{"formula": "CdI2-type MgI2", "sg": "P-3m1", "case": "+1.2% biaxial strain in the (0001) plane", "xc": "PBE+D3(BJ)", "lowest optical phonon at the zone centre (negative if imaginary) [cm⁻¹]": 66.16}
{"formula": "PbSnBr4", "sg": "R-3m, no. 166", "xc": "DFT (LDA)", "theoretical smallest direct gap [eV]": 1.897}
{"formula": "AsTaF8", "sg": "Cmmm", "case": "at 1.5 GPa", "xc": "PBE+D3(BJ)", "longest distance from Ta to its first shell of neighbours [Å]": 1.953, "change in volume [%]": -8.447}
{"formula": "B20 CoSi", "sg": "P213, no. 198", "xc": "DFT-r2SCAN", "volume [Å³ per atom]": 11}
{"formula": "Mn4GaAlP4", "sg": "C2/m, no. 12", "xc": "DFT-PBE", "density [g/cm³]": 5.557, "mean distance to the nearest neighbour [Å]": 2.360, "lattice constant a [Å]": 7.876, "lattice constant b [Å]": 5.566, "lattice constant c [Å]": 6.321, "β of the conventional cell [°]": 108.2}
{"formula": "Ta2AlCN2", "sg": "Pm", "xc": "WC", "density of states within about 0.2 eV of the Fermi level [states/eV per atom]": 0.346}
{"formula": "Ni3In2Sb2", "sg": "C2/m, no. 12", "case": "+4.5% shear, axes [100] and [010]", "xc": "DFT-PBE", "theoretical band gap [eV]": 0.0}
{"formula": "Hg2SnSe2Te", "sg": "Imm2, no. 44", "xc": "DFT-PBEsol", "density [g/cm³]": 8.820, "mean distance to the nearest neighbour [Å]": 2.854, "lattice constant a [Å]": 4.157, "lattice constant b [Å]": 5.817, "lattice constant c [Å]": 12.54, "mean distance from the Hg site to its 6 nearest neighbours [Å]": 2.935}
{"formula": "In2AlSb3", "sg": "I-4m2, no. 119", "case": "+1% isotropic strain within the (001) plane", "xc": "rev-vdW-DF2", "volume [Å³ per atom]": 35}
{"formula": "La2Al3In", "sg": "Pmm2, no. 25", "case": "-1% isotropic strain within the (001) plane", "xc": "PET-OMAD-S (machine-learned potential)", "volume [Å³ per atom]": 24}
{"formula": "4H-SiC", "expt.": "formation enthalpy = -66.6 kJ/mol (4H)", "xc": "DFT (LDA)", "formation energy [eV per atom]": -0.3}
{"formula": "Fe2Co3Ni3", "sg": "P-4m2, no. 115", "xc": "vdW-DF-cx", "formation energy [eV per atom]": 0.0}
{"formula": "WMoS3Te", "sg": "P3m1, no. 156", "case": "-1.5% isotropic strain within the (0001) plane", "xc": "DFT-HSE06", "theoretical smallest direct gap [eV]": 1.394}
{"formula": "BeLa3PS4", "sg": "P-43m", "case": "+1% biaxial strain in the (001) plane", "xc": "PET-OMAD-S (machine-learned potential)", "volume [Å³ per atom]": 25}
{"formula": "rock-salt AgCl", "sg": "Fm-3m", "expt.": "smallest direct gap = 5.15 eV (single crystal, direct transition at zone centre)", "xc": "PBE+D3(BJ)", "theoretical smallest direct gap [eV]": 2.955}
{"formula": "Si7Ge4Sn3", "sg": "Cm, no. 8", "case": "+3.6% (010) biaxial strain, out-of-plane dimension fixed", "xc": "GFN1-xTB (tight binding)", "energy relative to the unstrained cell [meV/atom]": 30.98, "mean in-plane stress, positive in tension [GPa]": 5.063}
{"formula": "AuCuI2", "sg": "P3m1", "xc": "PBEsol0", "theoretical band gap [eV]": 1.6}
{"formula": "antiperovskite Ca3PbO", "sg": "Pm-3m", "xc": "DFT-PBEsol", "lowest optical phonon at the zone centre (negative if imaginary) [cm⁻¹]": 100.7}
{"formula": "Ta2WMoP4", "sg": "Pmm2, no. 25", "xc": "PET-OMAD-S (machine-learned potential)", "lowest optical phonon at the zone centre (negative if imaginary) [cm⁻¹]": 96.98}
{"formula": "GeSi2", "sg": "P-3m1", "case": "+2.4% uniaxial strain along [1-100], other dimensions held", "xc": "GFN1-xTB (tight binding)", "mean electron effective mass [electron masses]": 0.32}
{"formula": "TaMo", "sg": "Cmmm, no. 65", "case": "+0.75% isotropic strain within the (100) plane", "xc": "PW91", "density of states within about 0.2 eV of the Fermi level [states/eV per atom]": 0.727, "mean Fermi velocity [10⁵ m/s]": 6.505}
{"formula": "Co7Cu3", "sg": "Amm2", "case": "-2% uniaxial strain along [010]", "xc": "PET-OMat-S (machine-learned potential)", "volume [Å³ per atom]": 11}
{"formula": "antifluorite Mg2Pb", "case": "at a pressure of 6 GPa", "expt.": "Mg2Pb (Fm-3m) at ambient pressure: volume = 26.62 Å³/atom (diffraction)", "xc": "PBE+D3(BJ)", "volume [Å³ per atom]": 23}
{"formula": "w-AlN", "case": "-2% uniaxial strain parallel to [0001]", "xc": "DFT-PBEsol", "hole mass (harmonic mean over directions) [m_e]": 0.641, "energy relative to the unstrained cell [meV/atom]": 3.861, "uniaxial stress, positive in tension [GPa]": -5.694}
{"formula": "Ge3Hf3N8", "sg": "R-3m, no. 166", "xc": "DFT-PBEsol", "shear modulus (Hill average) [GPa]": 117.5, "Young's modulus (Hill average) [GPa]": 298.5, "elastic constant C11 [GPa]": 388.9, "elastic constant C12 [GPa]": 127.0, "elastic constant C13 [GPa]": 125.2, "elastic constant C33 [GPa]": 417.8}
{"formula": "C15 SrPd2", "xc": "DFT-r2SCAN", "remark": "without LO-TO splitting", "highest zone-center phonon frequency [cm⁻¹]": 211}
{"formula": "Mg4GeBr4", "sg": "P-43m, no. 215", "xc": "DFT-PBEsol", "volume [Å³ per atom]": 29}
{"formula": "SnSSe", "case": "2D sheet", "xc": "DFT-PBEsol", "mean in-plane Young's modulus of the sheet [N/m]": 65.07}
{"formula": "half-Heusler NiMnSb", "sg": "F-43m", "case": "+2.4% uniaxial strain along [001], other dimensions held", "expt.": "unstrained NiMnSb (half-Heusler, F-43m): saturation moment per atom = 1.3 μB (approximate value)", "xc": "DFT-PBE", "net magnetic moment [μB per atom]": 1.3}
{"formula": "HfW3Mo2N6", "sg": "P-3m1, no. 164", "case": "-1% isotropic strain within the (0001) plane", "xc": "DFT-PBEsol", "strain normal to the (0001) plane [%]": 0.593}
{"formula": "SrAl2HfO6", "sg": "I-42m, no. 121", "xc": "SevenNet-0 (machine-learned potential)", "formation energy [eV per atom]": -3.1}
{"formula": "spinel MgGa2O4", "sg": "Fd-3m", "case": "at 3 GPa", "expt.": "MgGa2O4 (H1_1 (spinel type), Fd-3m) at ambient pressure: a = 8.3 Å (diffraction); MgGa2O4 (spinel, Fd-3m) at ambient pressure: density = 5.317 g/cm³ (single crystal, X-ray density)", "xc": "DFT-PBEsol", "lattice constant a [Å]": 8.320, "density [g/cm³]": 5.254, "mean distance to the nearest neighbour [Å]": 1.968, "shortest distance from Mg to its first shell of neighbours [Å]": 1.958, "longest distance from Mg to its first shell of neighbours [Å]": 1.958, "change in volume [%]": -1.621}